First-principles data

[MS0] tetragonal niobium tungsten molybdenum silicide (NbWMo2Si8) in P4/mmm: DOS within ~0.4 eV of EF = 0.188 states/eV per atom
[LAK] L12 TaCo3: atomic volume = 12.2 Å^3/atom [experiment: volume 12.36 Å³/atom (diffraction)]